{"formula": "SrTiO3", "sg": "Amm2", "case": "-1% biaxial strain in the (010) plane", "xc": "DFT (r2SCAN)", "volume [Å³/atom]": 11.8, "measured": "unstrained SrTiO3 (Pm-3m): volume 11.91 Å³/atom (diffraction)"}
{"formula": "Mn2FeNi9", "sg": "Cmmm", "case": "-1% biaxial strain in the (001) plane", "xc": "DFT-PBEsol", "lattice constant a [Å]": 4.899, "lattice constant b [Å]": 14.71, "lattice constant c [Å]": 3.545, "density [g/cm³]": 9.025, "mean distance to the nearest neighbour [Å]": 2.436, "shortest distance from Ni to its first shell of neighbours [Å]": 2.425}
{"formula": "Nb2S5", "sg": "I4/mmm", "case": "at 6 GPa", "xc": "PET-OMAD-S (machine-learned potential)", "volume [Å³/atom]": 25.1}
{"formula": "L12 FeNi3", "xc": "optB88-vdW", "density of states within about 0.2 eV of the Fermi level [states/eV per atom]": 0.761, "mean Fermi velocity [10⁵ m/s]": 2.892, "spin polarisation near the Fermi level [%]": -59.94, "largest spin moment on one atom [μB]": 2.917, "measured": "ordered moment 2.97 μB (for Fe, neutron diffraction)"}
{"formula": "monoclinic Ti3HfO8", "sg": "Cm", "xc": "hybrid DFT (HSE06)", "computed smallest direct gap [eV]": 4.562}
{"formula": "orthorhombic Sc5YN6", "sg": "Pmmm", "case": "+0.8% biaxial strain in the (001) plane", "xc": "DFT-PBEsol", "energy relative to the unstrained cell [meV/atom]": 1.974, "mean in-plane stress, positive in tension [GPa]": 3.545}
{"formula": "orthorhombic NiPtSi2", "sg": "Pmn2_1", "xc": "MACE-MPA-0 (machine-learned potential)", "volume [Å³/atom]": 13.8}
{"formula": "rhombohedral AlGaIn2Sb4", "sg": "R3m", "case": "-0.5% uniaxial strain along [11-20]", "xc": "PET-MAD-S 1.6 (machine-learned potential)", "volume [Å³/atom]": 32.0}